{"compound": "NiAgZnBi₂", "space_group": "No. 160", "method": "r2SCAN+rVV10", "cell volume per atom [Å^3/atom]": 21.3}
{"compound": "MnCoGe₂", "space_group": "No. 4", "method": "DFT-r2SCAN", "ρ [g/cm³]": 8.27, "E_compound − E_competing phases [meV/atom]": 169, "cohesion energy [eV per atom]": 3.94, "density of states at the Fermi energy [per eV per atom]": 0.48}
{"compound": "NiGaTe", "space_group": "No. 166", "method": "r2SCAN+rVV10", "formation energy [eV per atom]": -0.33}
{"compound": "Cr₁₆O₂₃", "space_group": "No. 5", "method": "r2SCAN+U", "modulus of rigidity [GPa]": 113, "Young's modulus (Y) [GPa]": 289}
{"compound": "Co₃Si", "space_group": "No. 140", "method": "PBEsol+DMFT at 600 K with a fixed double counting, paramagnetic", "energy gap from paramagnetic DMFT [eV]": 0.0, "m*/m_DFT from DMFT": 1.69, "Sommerfeld parameter γ per f.u. in dynamical mean-field theory (DMFT) [mJ/(mol K²)]": 24.0, "largest DMFT instantaneous on-site magnetic moment (z component) [μB]": 1.48, "maximum persistent local magnetic moment along one axis in the paramagnetic state (DMFT) [μB]": 0.43, "experiment": "Co3Si (phase not stated): band gap 0 eV (metallic, no gap)"}
{"compound": "rubidium polyphosphate", "space_group": "No. 63", "method": "DFT-r2SCAN", "formation energy [eV per atom]": -2.38, "experiment": "RbPO3 (P21/c): formation enthalpy -1237 kJ/mol, or -2.565 eV/atom (298.15 K, National Bureau of Standards evaluation of decomposition pressures)"}
{"compound": "FeGa₂S₅", "space_group": "No. 31", "method": "PET-MAD, harmonic, on a structure that the potential relaxed and DFT didn't", "minimum optical mode frequency at Γ from a machine-learning force field (MLFF, imaginary modes negative) [cm⁻¹]": 6, "MLIP highest zone-center phonon frequency without the non-analytical correction [cm⁻¹]": 458, "lowest vibrational wavenumber among modes that double the unit cell (machine-learned force field, negative when imaginary) [cm⁻¹]": 3, "MLIP minimum phonon frequency ω_min (negative if imaginary, otherwise 0) [cm⁻¹]": 0, "upper limit of the phonon spectrum predicted by an ML potential [cm⁻¹]": 458, "MLIP-predicted mean phonon wavenumber [cm⁻¹]": 256}
{"compound": "Nb₈Fe₇IrSb₈", "space_group": "No. 160", "method": "DFT-r2SCAN", "modulus of rigidity [GPa]": 61, "Young's modulus (Y) [GPa]": 160}